Compound & Space group & Case & expt. & Functional & Remark & Result \\
\hline
GaCa$_{4}$LiAs$_{4}$ & Cm & ε_[001] = +1.6%, uniaxial & - & DFT (PBE) & - & energy difference ΔE with respect to the unstrained lattice 0.825 meV atom⁻¹; σ (uniaxial, tension positive) 0.689 GPa \\
GaAlSe$_{3}$ & C2/m & - & - & DFT (PBEsol) & doubtful & density of electronic states g(E) within roughly 0.2 eV on either side of the Fermi level 0.054 states/eV per atom \\
Au3InBi & P2/m & - & - & SevenNet-l3i5 (machine-learned potential) & without LO-TO splitting & highest phonon wavenumber at q = 0 (without LO–TO splitting) 127 cm⁻¹ \\
AlCl3 & C2/m & -1.5% biaxial strain in the (001) plane & - & PBE+D3(BJ) & - & ε(0) 6 \\
antiperovskite Sc3InN & Pm-3m & - & volume = 17.60 Å³/atom (diffraction) & PET-OMat-S (machine-learned potential) & - & average volume per atom 18 A^3/atom \\
Ni$_{6}$Pt$_{2}$GeSi$_{7}$ & Pm & (001)-plane biaxial strain: -3% & - & r2SCAN meta-GGA & - & average volume per atom 13 A^3/atom \\
InP & - & - & highest zone-centre phonon = 306.9 cm⁻¹ (zinc blende (B3), confocal micro-Raman) & DFT-LDA & without LO-TO splitting & highest phonon wavenumber at q = 0 (without LO–TO splitting) 305 cm⁻¹ \\
Ti$_{2}$BiNaO$_{6}$ & P4mm & - & - & PW91 & doubtful: it relaxed to a cell whose proportions differ from the given one's by over 8% & electron effective mass m* 0.91 m0 \\
hexagonal NbWTe4 & No. 187 & biaxially strained by -2% in the (0001) plane & - & DFT (PBEsol) & - & density of electronic states g(E) within roughly 0.2 eV on either side of the Fermi level 0.670 states/eV per atom \\
hcp Cu & P6$_{3}$/mmc & under an applied pressure of 3 GPa & Cu (Fm-3m) at ambient pressure: volume = 11.81 Å³/atom (diffraction) & GFN1-xTB (tight binding) & - & average volume per atom 13 A^3/atom \\
CdHgSe2 & P-4m2 & - & - & DFT (PBEsol) & - & average volume per atom 29 A^3/atom \\
RhNb & Pmma & ε_[010] = +2%, uniaxial & - & r2SCAN meta-GGA & - & density of electronic states g(E) within roughly 0.2 eV on either side of the Fermi level 1.007 states/eV per atom; ⟨v$_{F}$⟩ 3.989 10⁵ m/s; energy difference ΔE with respect to the unstrained lattice 5.429 meV atom⁻¹; σ (uniaxial, tension positive) 5.083 GPa \\
MgSO4 & I-4 & - & MgSO4 (Pnma): volume = 11.35 Å³/atom (293 K, diffraction) & TPSS & - & average volume per atom 18 A^3/atom \\
SnCd$_{7}$ & P4/mmm & - & - & RPBE & - & density of electronic states g(E) within roughly 0.2 eV on either side of the Fermi level 0.378 states/eV per atom \\
Al$_{2}$YLaO$_{6}$ & P-3m1 & - & - & DFT (PBE) & - & ΔH$_{f}$ -3.2 eV atom⁻¹ \\
TiSiO4 & Pmn21 & - & - & DFT (PBE) & - & electron effective mass m* 1.19 m0 \\